Calculations on AsHfPTa [P63mc, hexagonal] with LDA (remark: doubtful: it includes the strain energy of another functional's geometry) yield a formation enthalpy of -0.94 eV/atom. Calculations on Al4AsP2Sb [Amm2, orthorhombic] with r2SCAN+D3(BJ) (remark: doubtful: it includes the strain energy of another functional's geometry) yield a formation enthalpy of -0.52 eV/atom. With BLYP, we obtain for LuN4Sc3 [P4/mmm, tetragonal] (remark: doubtful: it includes the strain energy of another functional's geometry) a formation enthalpy of -2.12 eV/atom. With LDA, we obtain for AlB2-type manganese diboride [P6/mmm, hexagonal] a formation enthalpy of -0.28 eV/atom. Measurements on it find a formation enthalpy of -63.4 kJ/mol (at 298 K, by high-temperature solution calorimetry).